{"compound": "Mg2NbPd3", "space_group": "P4/mmm", "method": "optB86b-vdW", "electronic density of states near the Fermi level (within about 0.2 eV) [states/eV per atom]": 0.409}
{"compound": "Nb1 Te6 Zr2", "space_group": "C2/m, monoclinic", "system": "nanosheet, 2-layer slab", "method": "r2SCAN+D3(BJ)", "electronic density of states near the Fermi level (within about 0.2 eV) [states/eV per atom]": 0.476}
{"compound": "Co2 Ga2 Ge1", "space_group": "P-3m1, trigonal", "system": "(10-10)-oriented surface, 13.7-Å-thick slab", "method": "hybrid DFT (HSE06)", "electronic density of states near the Fermi level (within about 0.2 eV) [states/eV per atom]": 0.485}
{"compound": "C3 Ti2 Zr1", "space_group": "I4/mmm, tetragonal", "method": "DFT (PBEsol)", "electronic density of states near the Fermi level (within about 0.2 eV) [states/eV per atom]": 0.142}
{"compound": "zirconium monotelluride", "system": "(110)-cut slab, slab thickness of about 10 Å", "method": "DFT (PBEsol)", "electronic density of states near the Fermi level (within about 0.2 eV) [states/eV per atom]": 0.869}
{"compound": "Cs1 Ga1 P1", "space_group": "Immm, orthorhombic", "system": "(100)-oriented surface, 5.8-Å-thick slab", "method": "r2SCAN+D3(BJ)-ATM+SOC", "remark": "doubtful: the run may have ended in a false, metastable or unconverged electronic or spin state", "electronic density of states near the Fermi level (within about 0.2 eV) [states/eV per atom]": 0.824}
{"compound": "Au1 Pd3 Sb6 Sn2", "space_group": "R-3, rhombohedral", "system": "(0001)-oriented surface, 11.3-Å-thick slab", "method": "r2SCAN+SOC", "electronic density of states near the Fermi level (within about 0.2 eV) [states/eV per atom]": 0.420}
{"compound": "Co1 Pd5", "space_group": "Cmmm, orthorhombic", "system": "(100)-oriented surface, 7.6-Å-thick slab", "method": "DFT (r2SCAN)", "electronic density of states near the Fermi level (within about 0.2 eV) [states/eV per atom]": 1.033, "maximum local spin moment [Bohr magnetons]": 2.394}
{"compound": "In1 Pt1 Zr1", "space_group": "F-43m, cubic", "system": "(110)-oriented surface, 9.0-Å-thick slab", "method": "r2SCAN+SOC", "electronic density of states near the Fermi level (within about 0.2 eV) [states/eV per atom]": 0.978}
{"compound": "Ir6CoGa5", "space_group": "Immm", "system": "(001) surface, 19.1 Å film", "method": "DFT (PBEsol)", "electronic density of states near the Fermi level (within about 0.2 eV) [states/eV per atom]": 0.694, "spin polarization ratio near the Fermi energy [%]": -35.13, "maximum local spin moment [Bohr magnetons]": 1.711}
{"compound": "Al2 In4 Sr3", "space_group": "C2/m, monoclinic", "method": "hybrid DFT (HSE06)", "electronic density of states near the Fermi level (within about 0.2 eV) [states/eV per atom]": 0.330}
{"compound": "Ag1 W6", "space_group": "R-3, rhombohedral", "system": "(10-10)-oriented surface, 6.9-Å-thick slab", "method": "DFT (r2SCAN)", "electronic density of states near the Fermi level (within about 0.2 eV) [states/eV per atom]": 0.766}
{"compound": "Pd1 Sc1 Si1", "space_group": "Pnma, orthorhombic", "system": "(001)-oriented surface, 11.2-Å-thick slab", "method": "hybrid DFT (HSE06)", "electronic density of states near the Fermi level (within about 0.2 eV) [states/eV per atom]": 0.528}
{"compound": "uranium arsenide", "space_group": "Fm-3m, cubic", "method": "MVS", "electronic density of states near the Fermi level (within about 0.2 eV) [states/eV per atom]": 1.048, "⟨vF⟩ [10⁵ m/s]": 1.971, "spin polarization ratio near the Fermi energy [%]": 78.54, "maximum local spin moment [Bohr magnetons]": 2.624, "observed": "ordered moment 2.2 μB (for U)"}
{"compound": "Ca3 Ir4 Sn4", "space_group": "I-43m, cubic", "system": "(001)-oriented surface, 8.0-Å-thick slab", "method": "DFT (PBEsol)", "electronic density of states near the Fermi level (within about 0.2 eV) [states/eV per atom]": 0.710}
{"compound": "Ta4NbMo5", "space_group": "P4/mmm", "system": "(110) surface, 4.5 Å film", "method": "HSEsol", "remark": "doubtful", "electronic density of states near the Fermi level (within about 0.2 eV) [states/eV per atom]": 0.953}
{"compound": "Al3 Cu1 Y2", "space_group": "P3m1, trigonal", "method": "hybrid DFT (HSE06)", "electronic density of states near the Fermi level (within about 0.2 eV) [states/eV per atom]": 0.304}
{"compound": "CrTiZrN3", "space_group": "I4mm", "method": "BEEF-vdW", "electronic density of states near the Fermi level (within about 0.2 eV) [states/eV per atom]": 0.406, "spin polarization ratio near the Fermi energy [%]": 2.31, "maximum local spin moment [Bohr magnetons]": 2.541}
{"compound": "In2 Ti1", "space_group": "Cmmm, orthorhombic", "method": "DFT (LDA)", "electronic density of states near the Fermi level (within about 0.2 eV) [states/eV per atom]": 0.535}
{"compound": "Bi2 Pd1", "space_group": "Fm-3m, cubic", "system": "(110)-oriented surface, 11.9-Å-thick slab", "method": "MGGAC", "electronic density of states near the Fermi level (within about 0.2 eV) [states/eV per atom]": 0.368}
{"compound": "Ba2 Bi2 Sn1", "space_group": "Immm, orthorhombic", "system": "(001)-oriented surface, 5.1-Å-thick slab", "method": "DFT (r2SCAN)", "electronic density of states near the Fermi level (within about 0.2 eV) [states/eV per atom]": 0.961}
{"compound": "Rh5CuAl6", "space_group": "Immm", "system": "(001) surface, 6.4 Å film", "method": "DFT (r2SCAN)", "remark": "doubtful", "electronic density of states near the Fermi level (within about 0.2 eV) [states/eV per atom]": 0.308}
{"compound": "Cu5 Pd4", "space_group": "I4/mmm, tetragonal", "method": "DFT (r2SCAN)", "electronic density of states near the Fermi level (within about 0.2 eV) [states/eV per atom]": 0.484}
{"compound": "PtAu", "space_group": "Cmmm", "system": "(100) surface, 6.9 Å film", "method": "HSEsol", "electronic density of states near the Fermi level (within about 0.2 eV) [states/eV per atom]": 0.414}